Crystal	Space group	Case	Functional	Remark	Highest Γ-point phonon frequency [cm-1]	experiment
monoclinic ZrSnS4	No. 10	1 GPa	PET-MAD-S 1.6+D3(BJ) (machine-learned potential)	without LO-TO splitting	348	-
stibiocolumbite (SbNbO4)	-	-1% biaxial strain parallel to (001)	DFT-PBEsol	without LO-TO splitting	884	-
CoNiSn	P3m1	-	PET-OMat-S (machine-learned potential)	without LO-TO splitting	250	-
rhombohedral InB4N5	No. 160	-	SevenNet-0 (machine-learned potential)	doubtful: it relaxed to a cell whose proportions differ from the given one's by over 8%; without LO-TO splitting	1251	-
tetragonal ordered Al0.5Ga0.5Sb	No. 123	-	DFT-PBEsol	without LO-TO splitting	210	-
AlB2-type ScB2	-	uniaxially strained by -0.5% along [1-100]	DFT (r2SCAN)	without LO-TO splitting	768	-
cubic BaSnO3	No. 221	-	DFT-PBEsol	without LO-TO splitting	611	highest zone-centre phonon 723 cm⁻¹ (cubic perovskite, single crystal, LO3 mode, flux-grown, far-IR spectroscopy)
Mn2TlS2	I4/mmm	-	DFT-PBEsol	without LO-TO splitting	392	-
tetragonal BiNbO4	No. 115	-	DFT (r2SCAN)	without LO-TO splitting	591	BiNbO4 (Pnna): highest zone-centre phonon 894 cm⁻¹ (powder, Raman scattering at room temperature)
willemite-II Si3N4	-	-1.5% equibiaxial strain in (001), other strain components zero	DFT-PBEsol	without LO-TO splitting	955	unstrained Si3N4 (beta, P63/m): highest zone-centre phonon 1045 cm⁻¹ (ceramic, 300 K, micro-Raman)
rhombohedral Al2NP	No. 160	+0.75% biaxial strain parallel to (0001)	CHGNet 0.3.0 (machine-learned potential)	doubtful: it relaxed to a cell whose proportions differ from the given one's by over 8%; without LO-TO splitting	436	-
tetragonal Sn2CGe	No. 115	1.5 GPa	PET-OMAD-S (machine-learned potential)	without LO-TO splitting	494	-